DFT results

As measured, LaGaO3 (Pnma) has a band gap of 4.4 eV.
Task: estimate the DFT-HSE06 result for orthorhombic perovskite LaGaO3.
Answer: calculated energy gap 5.42 eV